DFT results

crystal & space group & case & functional & remark & result & lab value \\
\hline
TiNi$_2$Ga & P4/mmm & +1.6% (001) biaxial strain, out-of-plane dimension fixed & LAK & - & calculated band gap 0.0 eV & - \\
BaCo$_4$O$_7$ & P6$_3$/m & - & HSE06 & not the ground state & largest spin moment on one atom 3.045 μB & - \\
Mg2SiO4 & P-3m1 & - & PBEsol & - & calculated smallest direct gap 4.681 eV & Mg2SiO4 (forsterite, Pnma): band gap = 8.7 eV (300 K, normal-incidence specular reflectance) \\
PbHg$_3$S$_4$ & P$\bar{4}$3m & - & BLYP & - & bulk modulus 37 GPa & - \\
Zr$_6$RuRh & I4/mmm & - & HSE06 & - & bulk modulus 127 GPa & - \\
FeH3 & Pm-3m & - & PBEsol+DMFT & - & largest lasting moment of a d shell in the paramagnet 0.470 μB; largest instantaneous moment of a d shell 1.729 μB; mass enhancement of the quasiparticles 1.616 & - \\
MgMnRu$_2$ & R$\bar{3}$m & -1.5% equibiaxial strain in (0001) & PBEsol & - & net moment 0.0 μB/atom & - \\
hafnium germanate & Cmmm & - & SevenNet-0 (machine-learned potential) & - & bulk modulus 206 GPa & HfGeO4 (I41/a): bulk modulus = 242 GPa \\
Be$_2$HgZnSeTe$_3$ & Pmm2 & - & r2SCAN & - & elastic Debye temperature 242.8 K & - \\
Ti$_6$Al$_2$O & Fm$\bar{3}$m & - & SevenNet-0 (machine-learned potential) & - & shear modulus (Hill average) 33.26 GPa; Young's modulus (Hill average) 93.10 GPa; elastic constant C11 183.8 GPa; elastic constant C12 140.1 GPa; elastic constant C44 44.11 GPa; Poisson's ratio (Hill average) 0.400 & - \\
Rb$_2$CdGeTe$_4$ & I$\bar{4}$2m & - & PBEsol & - & elastic constant C33 47.45 GPa; elastic constant C44 5.54 GPa; Poisson's ratio (Hill average) 0.300; longitudinal speed of sound in a polycrystal 2.362 km/s; transverse speed of sound in a polycrystal 1.262 km/s; elastic Debye temperature 129.5 K & - \\
double perovskite Ba$_2$LuBiO$_6$ & - & - & HSE06 & - & calculated band gap 3.6 eV & - \\
PdPtSe$_2$O$_6$ & P$\bar{1}$ & uniaxially strained by -3% along [001] & rSCAN & - & calculated smallest direct gap 1.407 eV & - \\
InS & Pnnm & +4.5% shear strain between [010] and [001] & HSE06 & - & calculated smallest direct gap 2.528 eV & unstrained InS (orthorhombic, Pnnm): smallest direct gap = 2.58 eV (single crystal, 10 K, optical absorption) \\
V$_2$CoNi$_2$Si$_4$ & P3m1 & - & SCAN+rVV10 & - & calculated band gap 0.0 eV & - \\
cubic HfO2 & Fm-3m & - & MACE-MPA-0 (machine-learned potential) & - & energy of formation -3.7 eV/atom & HfO2 (monoclinic, P21/c): formation enthalpy = -1144.7 kJ/mol (298 K) \\
Ca$_7$In$_3$O$_2$ & Cmmm & pressure: 1 GPa & r2SCAN & - & lattice constant a 4.786 Å; lattice constant b 23.76 Å; lattice constant c 4.907 Å; density 3.909 g/cm³; mean distance to the nearest neighbour 2.596 Å; shortest distance from O to its first shell of neighbours 2.330 Å & - \\
HgMnTe$_2$ & P3m1 & - & PBEsol & not the ground state & density 6.571 g/cm³; mean distance to the nearest neighbour 2.721 Å; lattice constant a 4.518 Å; lattice constant c 7.300 Å; mean distance from the Mn site to its 4 nearest neighbours 2.705 Å & - \\
TiNiCo$_2$ & P4/mmm & pressure: 7.5 GPa & PBEsol+SOC & - & net moment 0.4 μB/atom & - \\
lead titanate & Amm2 & - & PBEsol & - & mean electron mass 0.82 m_e & - \\
In$_3$Ga$_3$NP$_4$As & P1 & -0.75% equibiaxial strain in (010) & r2SCAN+D4 & - & energy relative to the unstrained cell 1.197 meV/atom; mean in-plane stress, positive in tension -1.216 GPa & - \\
Ta$_5$S$_8$ & C2/m & - & rev-vdW-DF2 & - & volume 18 Å³/atom & - \\
PbSn$_2$Cd$_2$Te$_5$ & I4mm & using the PbSn$_2$Zn$_2$Te$_5$ cell parameters & PBEsol & - & density of states within about 0.2 eV of the Fermi level 0.187 states/eV per atom & - \\
CrPt$_4$AuP & P4/mmm & - & PBEsol+DMFT & - & largest lasting moment of a d shell in the paramagnet 4.154 μB; largest instantaneous moment of a d shell 4.268 μB & - \\
TaAu & Cmme & - & r2SCAN & - & density of states within about 0.2 eV of the Fermi level 0.668 states/eV per atom; mean Fermi velocity 5.052 10⁵ m/s; shear modulus (Hill average) 31.80 GPa; Young's modulus (Hill average) 90.27 GPa; Poisson's ratio (Hill average) 0.419; longitudinal speed of sound in a polycrystal 3.586 km/s & - \\
SrCaIrAuIn4 & P1 & +2% biaxial strain in the (001) plane & r2SCAN & - & density of states within about 0.4 eV of the Fermi level 0.453 states/eV per atom; energy relative to the unstrained cell 5.360 meV/atom; mean in-plane stress, positive in tension 1.749 GPa & - \\
Hf2CN4 & P-3m1 & +3% biaxial strain in the (0001) plane, other dimensions held & PBEsol & - & mean electron mass 0.99 m_e & - \\
Nb$_3$Cr & P4/mmm & - & PBEsol & without LO-TO splitting & top optical phonon 274 cm-1 & - \\
CaNbVO$_6$ & Cm & under +4.5% shear between [010] and [100] & r2SCAN+rVV10 & - & onset of strong absorption (10 per μm) 3.065 eV; reflectance at 589 nm 17.15 %; refractive index at 589 nm 2.413; extinction coefficient at 589 nm 0.000; refractive index at 193 nm 2.045; extinction coefficient at 193 nm 1.260 & - \\
LiSeAsS & Cm & - & HSE06 & - & lattice constant a 5.416 Å; lattice constant b 5.313 Å; lattice constant c 5.678 Å; density 3.928 g/cm³; mean distance to the nearest neighbour 2.365 Å; β of the conventional cell 93.50 ° & - \\
CuGaSi$_2$O$_6$ & R3 & -2% equibiaxial strain in (0001) & HSE06 & - & lattice constant a 4.650 Å; lattice constant c 13.84 Å; density 5.486 g/cm³; mean distance to the nearest neighbour 1.787 Å; shortest distance from Ga to its first shell of neighbours 1.930 Å; longest distance from Ga to its first shell of neighbours 2.126 Å & - \\
UCu2Si2 & I4/mmm & - & HSE06 & - & density of states within about 0.2 eV of the Fermi level 0.295 states/eV per atom; spin polarisation near the Fermi level 46.69 %; largest spin moment on one atom 2.463 μB & ordered moment = 2 μB (for U, neutron powder diffraction) \\